Simulation summary

Compound	Space group	System	experimental value	Functional	Result
Co1 Mn1 Sc1 Ta1	P4mm	-	-	PBE	calculated bandgap energy 0.00 eV
S4 Se2 W3	-	isolated sheet, ε = +3% along the shortest lattice translation, zero transverse strain	-	PBEsol	calculated direct gap Eg,dir 1.654 eV
B2O3 (boron trioxide)	R-3c	biaxial ε∥ = +1%, (0001) plane	unstrained B2O3 (P3121): volume = 9.05 Å³/atom (diffraction)	rev-vdW-DF2	V/N 10.2 Å^3/atom
ordered W0.75Mo0.25O3	Amm2	-	-	PET-MAD-S 1.6 (machine-learned potential)	frequency of the lowest Γ-point optical mode (negative values denote imaginary frequencies) -153.2 cm^-1
ordered Ru2Ge0.5Si0.5	P-6m2	-	-	r2SCAN	N(E) within ~0.2 eV of EF 0.868 states/eV per atom; degree of spin polarisation around EF -48.26 %; largest on-site spin moment 1.079 μ_B
H	I4/mmm	-2.4% uniaxial strain along [001]	unstrained H2 (solid, P63/mmc): optical gap = 11.1 eV (solid hydrogen, absorption edge, approximate)	HSE06	calculated bandgap energy 10.36 eV
Se4 Sn1 W1	P3m1	-	-	r2SCAN+rVV10	V/N 23.7 Å^3/atom
ordered Hf0.25Ti0.75Si	Pm	biaxial ε∥ = +2%, (001) plane	-	PBEsol	V/N 15.5 Å^3/atom
Fe1 Zr2	I4/mcm	-	-	PET-OMat-S (machine-learned potential)	E_f -0.14 eV per atom
La2 O10 Pd1 Ti3	I-4m2	-	-	SevenNet-0 (machine-learned potential)	V/N 12.6 Å^3/atom
VMoN2	P4/mmm	at 3 GPa	-	PBE	N(E) within ~0.2 eV of EF 0.789 states/eV per atom; degree of spin polarisation around EF 14.96 %
SnTe (tin(II) telluride)	P63/mmc	-	SnTe (Fm-3m): band gap = 0.3 eV (0 K)	GW (G₀W₀@PBE)	calculated direct gap Eg,dir 0.629 eV
open-framework silicon (Si24)	Cmcm	-	smallest direct gap = 1.51 eV (single crystal, optical absorption)	HSE06	calculated direct gap Eg,dir 1.163 eV
Cr1 In1 O3	R3c	biaxial ε∥ = +2%, (10-10) plane	-	PBE	total magnetic moment per atom 0.60 μB/atom
Ge2 La1 Pd2	I4/mmm	under 6 GPa	-	PBEsol	N(E) within ~0.2 eV of EF 0.539 states/eV per atom
In1 N3 Sc1 Y1	P3m1	sheared by +3% between the [11-20] and [1-100] axes	-	PBE0	calculated bandgap energy 2.87 eV